Computed values

| Compound | Symmetry | System | Method | Remark | Result | experiment |
|---|---|---|---|---|---|---|
| InSb (indium monoantimonide) | - | -1.6% strain applied along the [111] axis | LDA | - | energy relative to the unstrained cell 1.808 meV/atom; uniaxial stress, positive in tension -1.111 GPa | - |
| Sb2Te2ClI | P3m1 | - | PET-OMAD-S+D3(BJ) (machine-learned potential) | - | volume 30.6 Å³/atom | - |
| Zn2TiGeO6 | R3 | - | PBE | without LO-TO splitting | highest zone-center phonon 712 cm-1 | - |
| AgTiV2O6 | Cm | - | r2SCAN | - | largest spin moment on one atom 1.412 μB | - |
| Sr2ZrTiO6 | Amm2 | relaxed from orthorhombic Amm2 | AM05+U | doubtful | hole mass (harmonic mean over directions) 1.443 m_e | - |
| Li2RhGaO4 | P-3m1 | - | PBEsol | - | formation energy -1.48 eV/atom | - |
| La2Si2O7 | Fd-3m | -2.4% uniaxial strain along [001], other dimensions held | r2SCAN+rVV10 | - | lowest optical phonon at the zone centre (negative if imaginary) 40.93 cm⁻¹ | - |
| Cu6GaSn | Pmm2 | (001) in-plane biaxial strain of -0.8% | PBEsol | - | lattice constant a 4.206 Å; lattice constant b 5.297 Å; lattice constant c 4.618 Å; density 9.194 g/cm³; mean distance to the nearest neighbour 2.555 Å; shortest distance from Sn to its first shell of neighbours 2.648 Å | - |
| MgFeClBr3 | - | two-dimensional crystal | HSEsol | - | magnetic moment 0.67 μB/atom | - |
| NbMo | Cmmm | (100) plane strained biaxially by +3%, remaining dimensions unchanged | TPSS | - | computed band gap 0.00 eV | - |
| Cd6S3Se2Te | P2/m | - | PBEsol | - | formation energy -0.43 eV/atom | - |
| Hf3SnO8 | P-4m2 | - | WC | doubtful | hole mass (harmonic mean over directions) 1.504 m_e | - |
| SnGeSeTe | Pm | +0.8% strain applied along the [010] axis | rev-vdW-DF2 | - | energy relative to the unstrained cell 0.225 meV/atom; uniaxial stress, positive in tension 0.342 GPa | - |
| Ge2SbBiTe5 | P3m1 | - | rev-vdW-DF2 | - | volume 30.7 Å³/atom | - |
| Cu | Fm-3m | - | PBE | - | density of states within about 0.2 eV of the Fermi level 0.304 states/eV per atom; mean Fermi velocity 10.89 10⁵ m/s; shear modulus (Hill average) 50.63 GPa; Young's modulus (Hill average) 135.7 GPa; elastic constant C11 176.6 GPa; elastic constant C44 78.79 GPa | shear modulus 48.3 GPa (293 K, isotropic aggregate), Young's modulus 130 GPa (soft), C11 168 GPa (single crystal, 300 K), C44 75.3 GPa (fcc) |
| Mn2FeNi5 | Pmmm | - | PBEsol | - | formation energy -0.03 eV/atom | - |
| α-GeSe | Pnma | -0.75% uniaxial strain along [001] | rSCAN | doubtful | hole mass (harmonic mean over directions) 1.205 m_e | - |
| ordered AlP0.5Sb0.5 | P-4m2 | - | PBE | without LO-TO splitting | highest zone-center phonon 371 cm-1 | - |
| AgCu3Ni2Sn2 | Pm | -1% biaxial strain in the (001) plane | PBE | - | density of states within about 0.2 eV of the Fermi level 0.418 states/eV per atom | - |
| BaTiO2S | P4/mmm | - | MACE-MPA-0 (machine-learned potential) | - | volume 16.4 Å³/atom | - |
| In2SbBi | R3m | - | PBEsol | without LO-TO splitting | highest zone-center phonon 165 cm-1 | - |
| SrGe2 | I4/mmm | - | LDA | doubtful: it includes the strain energy of another functional's geometry | formation energy -0.17 eV/atom | - |
| InTe (indium(II) telluride) | Pnnm | - | PBEsol | - | computed band gap 0.00 eV | InTe (I4/mcm): band gap 0.22 eV (polycrystal, optical absorption) |
| Mo4SeTe7 | Pm | -2.4% biaxial strain in the (001) plane, other dimensions held | rev-vdW-DF2 | - | computed band gap 0.63 eV | - |